Calculated properties

Q: What does r2SCAN give for NiRu2Ir6 (C2/m)?
A: The CIE 1976 lightness is 89, the CIELAB a* is 1, the CIE b* is 1 and the C* (CIELAB color) is 1.

Q: What does r2SCAN give for ScMoB₃ (Cmcm)?
A: The nearest-neighbour B–B distance is 1.80 Å, the shortest Mo–B distance is 2.37 Å and the shortest Sc–B distance is 2.45 Å.

Task: estimate the r2SCAN+rVV10 result for HgUI4 (C2/c).
Answer: average volume of mercury atoms by Bader partitioning 38.3 Å³, average volume of uranium atoms by Bader partitioning 22.2 Å³ and average volume of iodine atoms by Bader partitioning 48.0 Å³

Q: What does HSE06 give for Li₄PmHo₃Te₈ (R3̄m) (remark: 4f levels left out)?
A: The calculated band-gap energy is 1.5 eV.

Q: What does r2SCAN give for WRuPt₄ (C2/m)?
A: The number of electrons in occupied 5d states per W atom is 4.8, the tungsten 5d band centre (filled states only, Fermi level at zero) is -3.69 eV, the number of electrons in occupied 4d states per Ru atom is 7.2, the ruthenium 4d band centre (filled states only, Fermi level at zero) is -3.00 eV, the number of electrons in occupied 5d states per Pt atom is 8.9 and the platinum 5d band centre (filled states only, Fermi level at zero) is -4.18 eV.

Task: estimate the r2SCAN result for Ca₃InO (P6₃/mmc).
Answer: magnetic moment on the calcium atom 0.03 Bohr magnetons and magnetic moment on the indium atom 0.24 Bohr magnetons

Q: What does r2SCAN give for Rh₃Sb₂Te₂ (P2₁/c)?
A: The number of electrons in occupied 4d states per Rh atom is 8.4, the rhodium 4d band centre (filled states only, Fermi level at zero) is -2.86 eV, the number of electrons in occupied 5s states per Sb atom is 1.7, the antimony 5s band centre (filled states only, Fermi level at zero) is -9.94 eV, the number of electrons in occupied 5p states per Sb atom is 3.1 and the antimony 5p band centre (filled states only, Fermi level at zero) is -3.69 eV.

Q: What does r2SCAN give for Cs₂SnW₃O₁₂ (C2)?
A: The hole effective mass along a direction 4° from [101̄] is 4.0 m_e, the hole eff. mass (b direction) is 7.5 m_e and the hole effective mass at 24° from the normal to the ab plane is 7.8 m_e.

Q: What does r2SCAN give for MnIr₄Al₃ (Pmmm)?
A: The net spin moment is 0.0 μ_B/atom.

Task: estimate the r2SCAN+rVV10 shifted to the HSE06 gap result for C₁₈H₁₀F₆ (P1̄).
Answer: index of refraction at 22° to the b-axis for a wavelength of 589 nm 1.60, index of refraction at 35° to the a-axis for a wavelength of 589 nm 1.88 and principal refractive index at 589 nm (axis inclined 51° to c) 4.83

Q: What does r2SCAN give for Mo₂GaB (P6₃/mmc)?
A: The interband contribution to ε_2 at 3 eV is 17 and the interband contribution to ε_2 at 5 eV is 12.

Task: estimate the r2SCAN+rVV10 result for Ba3Ru2O7 (Cmmm).
Answer: heat of formation -2.2 eV per atom

Task: estimate the r2SCAN result for Ag4Zn2Al3 (C2/m).
Answer: CIE 1976 lightness 87, CIELAB a* 0.00, CIE b* -1 and C* (CIELAB color) 1

Q: What does r2SCAN give for CaCuZn (C2/m)?
A: The mean net atomic charge of Ca from Bader analysis is 1.34 e, the mean net atomic charge of Cu from Bader analysis is -0.80 e and the mean net atomic charge of Zn from Bader analysis is -0.55 e.

Task: estimate the r2SCAN result for Rh4Si3As (Pm).
Answer: density of states at the Fermi energy 0.19 per eV per atom

Task: estimate the r2SCAN+rVV10 shifted to the HSE06 gap result for K₄CeDy₃S₈ (R3̄m) (remark: 4f levels left out).
Answer: absorption threshold for vertical transitions at α = 1 μm⁻¹ 3.15 eV, calculated absorption edge offset above E_g 0.34 eV, absorption threshold for vertical transitions at α = 10 μm⁻¹ 5.48 eV, linear absorption coefficient (direct transitions, 589 nm) 0.00 per μm and ideal solar cell efficiency η (thickness L = 0.5 μm, direct absorption) 2.9 %

Q: What does r2SCAN give for Ca₄Ag₃Sn (R3̄m)?
A: The calculated band-gap energy is 0.0 eV.

Task: estimate the r2SCAN result for K₂AuPO₄ (P2₁/m).
Answer: band gap E_g neglecting spin-orbit coupling (r2SCAN) 2.35 eV

Task: estimate the r2SCAN result for Sr2AgZn (P21/m).
Answer: average volume of strontium atoms by Bader partitioning 24.4 Å³, average volume of silver atoms by Bader partitioning 40.8 Å³ and average volume of zinc atoms by Bader partitioning 36.9 Å³

Task: estimate the r2SCAN+rVV10 result for Sb₃TeSe₃ (I4̄3m).
Answer: density of states at the Fermi energy including spin-orbit interaction 0.31 per eV per atom

Task: estimate the r2SCAN result for distrontium rhodate (I4₁/acd).
Answer: net spin moment 0.1 μ_B/atom

Task: estimate the r2SCAN result for Ba₂Mg₄Zn₃Al (P4̄m2).
Answer: shortest Mg–Zn distance 2.78 Å, shortest Mg–Al distance 2.84 Å and shortest Ba–Zn distance 3.62 Å

Q: What does r2SCAN+U give for Na₃GdMn₃O₃(AsO₄)₃ (P6₃/m)?
A: The size of the Gd NMR quadrupolar coupling C_Q is 296 MHz, the highest nuclear quadrupole resonance frequency of gadolinium is 148 MHz, the EFG tensor eigenvalue V_zz for Mn is 2.32 ×10²¹ V/m², the electric field gradient asymmetry η at the manganese nucleus is 0.92, the size of the Mn NMR quadrupolar coupling C_Q is 18.5 MHz and the highest nuclear quadrupole resonance frequency of manganese is 4.95 MHz.

Q: What does r2SCAN+rVV10 give for C11H11CdN3O8 (P-1)?
A: The shortest O–H distance is 0.97 Å, the shortest N–H distance is 1.02 Å, the shortest C–H distance is 1.08 Å, the shortest O–N distance is 1.22 Å, the shortest C–O distance is 1.26 Å and the shortest C–N distance is 1.33 Å.

Task: estimate the r2SCAN result for ScRh₃Ga₂ (Cmmm).
Answer: bare conduction-electron plasma energy E_p 3.66 eV, minimum unscreened ħω_p over polarizations 2.98 eV, lowest plasmon excitation energy 13.26 eV, absorptance averaged over the solar spectrum in the opaque limit 49 %, visible transmittance T_vis at a film thickness of 10 nm 28 % and hyperbolic window width 0.00 eV

Experiment gives Sn2OF2 (C2/m) a volume of 18.87 Å³/atom (diffraction).
Task: estimate the r2SCAN+rVV10 result for Sn₂OF₂ (C2/m).
Answer: V/N 18 Å³/atom

Task: estimate the r2SCAN result for Na₄AlSbO₆ (C2).
Answer: EFG tensor eigenvalue V_zz for Al 0.41 ×10²¹ V/m², electric field gradient asymmetry η at the aluminum nucleus 0.46, size of the Al NMR quadrupolar coupling C_Q 1.46 MHz, highest nuclear quadrupole resonance frequency of aluminum 0.422 MHz, EFG tensor eigenvalue V_zz for Sb 2.74 ×10²¹ V/m² and electric field gradient asymmetry η at the antimony nucleus 0.43

Task: estimate the r2SCAN result for Cu3Zn4 (P63/m).
Answer: interband contribution to ε_2 at 3 eV 16 and interband contribution to ε_2 at 5 eV 4.8

Task: estimate the r2SCAN+U result for hexagonal FeInO₃.
Answer: m_e* (DOS) 4.2 m_e, conduction band effective density of states N_c at 300 K 2.2e+20 cm^-3, energy distance to the next-lowest conduction band with the same spin orientation 0.00 eV, effective mass of a hole (m*_h) 5.9 m_e, density-of-states mass m_d* for holes 7.4 m_e and effective density of states in the valence band at 300 K 5.1e+20 cm^-3

Task: estimate the r2SCAN result for Ba6Co25S27 (P-1).
Answer: mean net atomic charge of Ba from Bader analysis 1.49 e, mean net atomic charge of Co from Bader analysis 0.72 e and mean net atomic charge of S from Bader analysis -0.99 e

Task: estimate the r2SCAN result for LiBC (P63/mmc).
Answer: B_0 159 GPa

Q: What does r2SCAN give for ErZn₃P₃ (P6₃/mmc)?
A: The heat of formation is -0.7 eV per atom.